Sc2GeSe (space group P3m1) (on the lattice of Sc2GeTe) was studied in r2SCAN meta-GGA, where its near-Fermi-level density of states (DOS, window half-width ≈ 0.2 eV) equals 0.514 states/eV per atom. La₂TiZnAs₂O₂ (space group P4̄m2, tetragonal) (-0.75% axial strain in the [100] direction) was studied in r2SCAN-L, where its near-Fermi-level density of states (DOS, window half-width ≈ 0.2 eV) equals 0.529 states/eV per atom. Within AM05, Mo₂Al₃ (space group I4/mmm, tetragonal) (biaxial ε∥ = +1.2%, (001) plane) is found to have a near-Fermi-level density of states (DOS, window half-width ≈ 0.2 eV) of 0.508 states/eV per atom. Within PBEsol+SOC, MnB₂ (space group P6/mmm, hexagonal) (remark: not the ground state) is found to have a near-Fermi-level density of states (DOS, window half-width ≈ 0.2 eV) of 0.308 states/eV per atom, a highest spin magnetic moment among all atomic sites of 1.731 μ_B and a magnitude of the largest atomic orbital magnetic moment of 0.001 μ_B. Experiment gives it an ordered moment of 2.6 μB (powder, for Mn, neutron diffraction). BaSrNiSbO₆ (space group F4̄3m, cubic) was studied in mBEEF, where its near-Fermi-level density of states (DOS, window half-width ≈ 0.2 eV) equals 0.166 states/eV per atom. Ga₃SbSTe₅ (space group R3m, rhombohedral) was studied in MGGAC, where its near-Fermi-level density of states (DOS, window half-width ≈ 0.2 eV) equals 0.198 states/eV per atom. PuRh₂Si₂ (space group I4/mmm, tetragonal) (biaxial ε∥ = +1%, (100) plane) was studied in PBEsol+SOC (remark: not the ground state), where its near-Fermi-level density of states (DOS, window half-width ≈ 0.2 eV) equals 1.510 states/eV per atom, its highest spin magnetic moment among all atomic sites equals 4.555 μ_B and its magnitude of the largest atomic orbital magnetic moment equals 2.590 μ_B. Zr₂Mn₆B (space group Fm3̄m, cubic) was studied in GGA-PBEsol, where its near-Fermi-level density of states (DOS, window half-width ≈ 0.2 eV) equals 1.015 states/eV per atom, its spin polarisation in the vicinity of the Fermi level equals -35.64 % and its highest spin magnetic moment among all atomic sites equals 1.853 μ_B. Hf₆ScGaN (space group F4̄3m, cubic) was studied in DFT-LDA, where its near-Fermi-level density of states (DOS, window half-width ≈ 0.2 eV) equals 1.094 states/eV per atom. delta-Pd₂Al₃ (+1% axial strain in the [11̄00] direction) was studied in TM, where its near-Fermi-level density of states (DOS, window half-width ≈ 0.2 eV) equals 0.241 states/eV per atom. Within GGA-PBEsol, NaInAs (space group P1̄, triclinic) is found to have a near-Fermi-level density of states (DOS, window half-width ≈ 0.2 eV) of 0.100 states/eV per atom. NiSi (space group Pmmn, orthorhombic) was studied in optB86b-vdW, where its near-Fermi-level density of states (DOS, window half-width ≈ 0.2 eV) equals 0.288 states/eV per atom and its Fermi-surface average of vF equals 5.872 10⁵ m/s. Within WC, CrNi₃S₄ (space group P4̄3m, cubic) is found to have a near-Fermi-level density of states (DOS, window half-width ≈ 0.2 eV) of 1.093 states/eV per atom. Within SCAN, Cr₃Al₄ (space group I4/mmm, tetragonal) is found to have a near-Fermi-level density of states (DOS, window half-width ≈ 0.2 eV) of 0.331 states/eV per atom, a spin polarisation in the vicinity of the Fermi level of -20.83 % and a highest spin magnetic moment among all atomic sites of 2.251 μ_B. CrTi₂HfN₄ (space group R3m, rhombohedral) (pressure: 2 GPa) was studied in r2SCAN meta-GGA, where its near-Fermi-level density of states (DOS, window half-width ≈ 0.2 eV) equals 0.302 states/eV per atom, its spin polarisation in the vicinity of the Fermi level equals -15.70 % and its highest spin magnetic moment among all atomic sites equals 2.586 μ_B. ordered Mg₃Ga₀.₅Al₀.₅ (space group P4/mmm, tetragonal) was studied in DFT-LDA, where its near-Fermi-level density of states (DOS, window half-width ≈ 0.2 eV) equals 0.385 states/eV per atom. WRu₈ (space group I4/mmm, tetragonal) (+4.5% shear, axes [001] and [110]) was studied in r2SCAN+D3(BJ)+SOC, where its near-Fermi-level density of states (DOS, window half-width ≈ 0.2 eV) equals 1.054 states/eV per atom. Within MS0, Zr₃IrCoNiAl₃ (space group P6̄, hexagonal) (biaxially strained by +3.6% in the (0001) plane, cell otherwise fixed) is found to have a near-Fermi-level density of states (DOS, window half-width ≈ 0.2 eV) of 0.527 states/eV per atom. Within rev-vdW-DF2, ZrSeTe (space group C2/m, monoclinic) is found to have a near-Fermi-level density of states (DOS, window half-width ≈ 0.2 eV) of 0.183 states/eV per atom. Within GGA-PBEsol, V₃Ag (space group Pm3̄m, cubic) (pressure: 2.5 GPa) is found to have a near-Fermi-level density of states (DOS, window half-width ≈ 0.2 eV) of 1.618 states/eV per atom and a Fermi-surface average of vF of 2.461 10⁵ m/s. Within r2SCAN meta-GGA, PtAu2AgIn2 (space group R3m) (at 1.5 GPa) is found to have a near-Fermi-level density of states (DOS, window half-width ≈ 0.2 eV) of 0.362 states/eV per atom. Within GGA-PBEsol, IrSi (space group P21/c) is found to have a near-Fermi-level density of states (DOS, window half-width ≈ 0.2 eV) of 0.094 states/eV per atom. Within LAK, Hf3Pt (space group Pm-3n) is found to have a near-Fermi-level density of states (DOS, window half-width ≈ 0.2 eV) of 1.129 states/eV per atom. Ta2VWN4 (space group P3m1) was studied in DFT-LDA, where its near-Fermi-level density of states (DOS, window half-width ≈ 0.2 eV) equals 0.259 states/eV per atom.